1. Ga2InSc2Y2N7 (space group Imm2): PBEsol (remark: doubtful) effective mass of electrons 0.34 m0
2. TaWSTe3, ultrathin sheet: r2SCAN (remark: doubtful) work function Φ 4.81 eV
3. GeBiSbTe4, sheet, -1% uniaxial strain in its plane, at right angles to a shortest lattice vector: PBE (remark: doubtful) ionization potential (IP) 5.17 eV
4. BiNaS2 (space group R-3m): HSE06@PBE calculated smallest valence-to-conduction band gap at the same k-point 2.254 eV [experiment: BiNaS2 (alloy, Fm-3m): band gap = 1.4 eV (nanostructure, optical absorption)]